DFT results

Within HSE06 hybrid DFT, Ag2InGaO4 (P2/m) is found to have a theoretical lowest direct bandgap of 1.81 eV and a theoretical SOC-corrected band gap of 1.70 eV.

Ca2ZnSeS2 (Cmc21) was studied in HSE06 hybrid DFT, where its theoretical lowest direct bandgap equals 3.23 eV, its theoretical SOC-corrected band gap equals 3.22 eV, its D_calc equals 3.03 g/cc and its decomposition energy (negative if stable) equals 177 meV/atom.

Within HSE06 hybrid DFT, Cs3TeF (Pm-3m) is found to have a theoretical lowest direct bandgap of 3.16 eV.

Within HSE06 hybrid DFT, GdBr2Cl (C2/m) is found to have a theoretical lowest direct bandgap of 5.06 eV.

Within HSE06 hybrid DFT, Zn2ScSbO6 (R3) is found to have a theoretical lowest direct bandgap of 4.31 eV.

Within HSE06 hybrid DFT, CePa2O7 (R-3m) is found to have a theoretical lowest direct bandgap of 3.23 eV, a D_calc of 8.92 g/cc and a decomposition energy (negative if stable) of 0 meV/atom.

Ag2HgSnSeS3 (Cm) was studied in HSE06 hybrid DFT, where its theoretical lowest direct bandgap equals 0.83 eV, its D_calc equals 5.73 g/cc and its decomposition energy (negative if stable) equals 6 meV/atom.

Within HSE06 hybrid DFT, tetragonal magnesium orthotitanate is found to have a theoretical lowest direct bandgap of 5.23 eV.

Within HSE06 hybrid DFT, TlC4N4H2 (C2/c) is found to have a theoretical lowest direct bandgap of 4.03 eV.

Ga5As3Te3 (Cm) was studied in HSE06 hybrid DFT, where its theoretical lowest direct bandgap equals 0.94 eV.

Ba2MgMoO6 (Fm-3m) was studied in HSE06 hybrid DFT, where its theoretical lowest direct bandgap equals 3.50 eV and its theoretical SOC-corrected band gap equals 3.45 eV. Experiment gives it a band gap of 2.7 eV (powder, diffuse reflectance).

Within HSE06 hybrid DFT, Zr5Ti7O24 (Pc) is found to have a theoretical lowest direct bandgap of 4.82 eV.